BEEF-vdW gives Rb2MoH4Br2 in I4/mmm a volume of 24.6 Å³ per atom. r2SCAN meta-GGA gives TlAuI2 in C2/m (uniaxially strained by -1% along [001]) a volume of 42.4 Å³ per atom. CHGNet 0.3.0 (machine-learned potential) gives InNbO4 in P2/c (at 2 GPa) a volume of 12.5 Å³ per atom. Measurements on InNbO4 (P2/c) at ambient pressure find a volume of 11.96 Å³/atom (diffraction). optB88-vdW predicts that InMg5 in P4/mmm has a volume of 23.0 Å³ per atom. DFT-LDA predicts that CsCuSe in Cmcm (uniaxially strained by -1.2% along [100]) has a volume of 33.4 Å³ per atom. r²SCAN+D3(BJ) predicts that Zr3MoPd2Si3 in Amm2 has a volume of 16.3 Å³ per atom. DFT (PBEsol) gives CuBiS2 in Pnma a volume of 21.2 Å³ per atom. When it is measured, the volume is 21.85 Å³/atom (diffraction). r2SCAN meta-GGA predicts that monoclinic Pt3Si has a volume of 14.9 Å³ per atom. DFT (PBEsol) predicts that V2Ni in Fmmm (+2% biaxial strain in the (010) plane) has a volume of 12.1 Å³ per atom. HSE06 hybrid DFT predicts that CoNiW2P4 in P-3m1 has a volume of 13.0 Å³ per atom. r²SCAN+D3(BJ) predicts that BeAg2SnSe4 in I-4 has a volume of 24.1 Å³ per atom. DFT (PBEsol) predicts that ordered Ga0.25Al0.75N in R3m (pressure: 4 GPa) has a volume of 10.5 Å³ per atom. PET-MAD-S 1.6 (machine-learned potential) gives Y3ScAl4Ge4 in Cm a volume of 19.7 Å³ per atom. r2SCAN meta-GGA gives Sn7Ge3Si2 in P3m1 a volume of 29.4 Å³ per atom. SCAN gives CoNi2Si6 in P-3m1 a volume of 12.6 Å³ per atom. r2SCAN meta-GGA predicts that Sc2InGaO6 in P-3m1 has a volume of 12.2 Å³ per atom. SevenNet-0 (machine-learned potential) predicts that Sr2NiCuP2 in Amm2 has a volume of 20.5 Å³ per atom. r2SCAN meta-GGA predicts that ZnCd4SSe4 in Imm2 has a volume of 26.8 Å³ per atom. MS1 gives Pt2Te2SeS in Pm a volume of 22.4 Å³ per atom. r2SCAN meta-GGA gives Pb6S3Se2Te in C2/m a volume of 28.9 Å³ per atom. HSE06 hybrid DFT gives Li2TlAsO4 in I-42m a volume of 13.5 Å³ per atom. r2SCAN meta-GGA gives ScZnAlO4 in R3m (+2.4% uniaxial strain along [0001]) a volume of 10.9 Å³ per atom. DFT (PBEsol) gives BeZnTe2 in P-4m2 (uniaxially strained by +0.8% along [110]) a volume of 25.0 Å³ per atom. DFT (PBEsol) gives CaPbTi2O6 in Pmm2 a volume of 12.7 Å³ per atom. PET-OMat-S+D3(BJ) (machine-learned potential) predicts that NaLaTe2 in R-3m has a volume of 33.0 Å³ per atom. DFT (PBEsol) gives NiBi2 in C2/m (uniaxially strained by +0.8% along [001]) a volume of 23.1 Å³ per atom. HSE06 hybrid DFT gives Rh2CuSi in Fm-3m a volume of 12.4 Å³ per atom. HSE06 hybrid DFT gives Mg5ZrPd3Zn3 in Imm2 a volume of 17.2 Å³ per atom. WC predicts that KRhO2 in P63/mmc has a volume of 12.4 Å³ per atom. r²SCAN+D3(BJ)-ATM+SOC gives Nb4CN2 in I-4m2 a volume of 12.1 Å³ per atom. DFT (PBEsol) gives BeZn4SeTe4 in Imm2 (under biaxial strain of -1.5% in the (001) plane) a volume of 25.1 Å³ per atom. MACE-MPA-0 (machine-learned potential) gives SrErAu2Ga2 in P-3m1 a volume of 23.2 Å³ per atom.